Benchmark for ilmenite AgSbO3 (R-3)

Band gap: calculated: DFT-PBEsol 0.00 eV; DFT-r2SCAN 0.67 eV; B3LYP 2.05 eV; WC 0.00 eV; rVV10 0.00 eV; DFT-HSE06 1.80 eV; DFT (LDA) 0.00 eV; HSE06+D3 1.93 eV; DD-RSH-CAM with spin-orbit coupling 3.29 eV; DFT-PBE 0.19 eV; DD-r2SCANH with spin-orbit coupling 2.63 eV; LAK 0.65 eV; optB86b-vdW 0.00 eV; mBJ 1.20 eV | measured: 2.5 eV (optical gap, at room temperature, by spectroscopic ellipsometry, on a pressed pellet)
Lattice constant c: calculated: DFT-PBE 16.98 Å; DFT-PBEsol 16.39 Å; DFT-r2SCAN 16.76 Å | measured: 16.692 Å (powder, X-ray diffraction); 16.698 Å (ilmenite, powder)
Lattice constant a: calculated: DFT-r2SCAN 5.341 Å; DFT-PBE 5.423 Å; DFT-PBEsol 5.37 Å | measured: 5.323 Å (ilmenite, powder); 5.327 Å (powder, X-ray diffraction)